Cd2HgS2Se [#160]; r2SCAN+D3(BJ)-ATM; volume: 26 Å³ per atom
In5CuBa [#123]; HSE06 hybrid DFT; volume: 27 Å³ per atom
NiPd4 [#139], -1% axial strain in the [110] direction; MEAM (force field); volume: 14 Å³ per atom
Al2InBN4 [#111]; MS2; volume: 10 Å³ per atom
Pd3W [#139], +1% axial strain in the [110] direction; HISS; volume: 15 Å³ per atom
InGeO3 [P-31m]; PET-MAD-S 1.6+D3(BJ) (machine-learned potential); volume: 14 Å³ per atom
A15 IrNb3, (001) biaxial strain, ε = +1%; vdW-DF3-opt1; volume: 17 Å³ per atom [experiment: unstrained IrNb3 (Pm-3n): volume = 16.92 Å³/atom (diffraction)]
InBiNa2Se4 [#10]; DFT-LDA; volume: 24 Å³ per atom
GaZnSc2 [#225]; OFR2; volume: 18 Å³ per atom
alpha-V2O5, (001) biaxial strain, ε = -1%; r2SCAN meta-GGA; volume: 13 Å³ per atom [experiment: unstrained V2O5 (Pmmn): volume = 12.80 Å³/atom (292 K, diffraction)]
LiBa2CuO4 [P4/mmm]; optB88-vdW; volume: 16 Å³ per atom
Nb2Ir3Pt3 [Fmmm]; r2SCAN-L; volume: 16 Å³ per atom
PbSn4 [#87]; DFT (PBEsol); volume: 27 Å³ per atom
NbHf3C4 [#65]; optB88-vdW; volume: 12 Å³ per atom
NbTaVC3 [#99]; r2SCAN meta-GGA; volume: 11 Å³ per atom
MgYScPt2 [I-4m2], +0.5% biaxial strain in the (001) plane; DFT (PBEsol); volume: 20 Å³ per atom
YSc2Ga2N5 [I4/mmm]; HSE06 hybrid DFT; volume: 11 Å³ per atom
rhombohedral graphite (C) [#166], -2% axial strain in the [11-20] direction; rVV10; volume: 9 Å³ per atom [experiment: unstrained C (R-3m): volume = 8.74 Å³/atom (diffraction)]
VNb3O10 [#6]; rVV10; volume: 13 Å³ per atom
Rh2VMg [#123]; r2SCAN meta-GGA; volume: 14 Å³ per atom
Ir7Hf [#225]; r2SCAN+SOC; volume: 15 Å³ per atom
Zn3Pt3Zr2Hf [#38]; HSE06 hybrid DFT; volume: 17 Å³ per atom
NiCu2SiO4 [#10], +1.6% axial strain in the [001] direction; DFT (PBEsol); volume: 10 Å³ per atom
ZnNi2Ga [P4/mmm]; r2SCAN meta-GGA; volume: 12 Å³ per atom